According to r²SCAN+U, Zn2MnO3 (space group P31m) has a calculated least direct gap of 0.88 eV.
According to DFT (r2SCAN), the Mn-Ni-Ru-Ga compound Mn2Ni3RuGa2 (space group No. 160) has a magnetic moment of 1.23 μB/atom.
According to r²SCAN+rVV10, LiTaF6 (lithium hexafluorotantalate) (space group No. 148) has a shear modulus of 24 GPa and a Young's modulus of 53 GPa.
At the DFT (r2SCAN) level, ytterbium bismuth telluride (YbBi2Te4) (space group No. 141) shows a formation energy of -0.62 eV/atom.
According to DFT (r2SCAN), potassium bismuth indium oxide (KBiIn2O6) (space group No. 12) has a shear modulus of 25 GPa and a Young's modulus of 63 GPa.
According to DFT (r2SCAN), the Y-Mn-Co compound Y2MnCo3 (space group No. 15) has a magnetic moment of 1.03 μB/atom.
At the r²SCAN with independent particles and r²SCAN's gap, at long wavelengths level, Mg2NiH4 (space group C2/c) (gap: own, wavelength: 589, thickness: 500) shows a long-wave refractive index by independent particles of 2.61 and a long-wave birefringence by independent particles of 0.013.
At the HSE06+D3 level, TlCuPdPtO4 (space group No. 12) shows a volume of 13.2 Å³/atom.
According to PBEsol against the same mixture, TaReGe (space group Ima2) (compare: mixture) has an energy in PBEsol above the mixture of its competing phases of 46 meV per atom.
According to DFT (PBE), GdSI (space group No. 59) has a magnetic moment of 0.00 μB/atom.
According to DFT (r2SCAN), the Li-Ir-In compound LiIrIn2 (space group No. 63) has a volume of 19.9 Å³/atom. Measurements on LiIrIn2 (Fm-3m) find a volume of 16.88 Å³/atom (diffraction).
According to DFT (r2SCAN), Sr2Pt13Au4 (space group R-3m) has a density of 16.60 g/cm³, a cohesive energy of 5.12 eV/atom and a states at Fermi level of 0.793 per eV per atom.
According to DFT (r2SCAN), platinum copper antimonide (Pt5Cu4Sb) (space group No. 83) has a magnetic moment of 0.00 μB/atom.
At the diffusion Monte Carlo on cohesion (with LDA's fixed nodes) level, Cs2IBr (space group No. 166) shows a cohesive energy by diffusion Monte Carlo of 3.04 eV per atom.
According to r²SCAN+D4, SbCl3F2 (antimony trichloride difluoride) (space group No. 79) has a formation energy of -1.52 eV/atom.
According to HSE06+D3, Pb2ZrO6 (space group P-31m) has a formation energy of -1.45 eV/atom.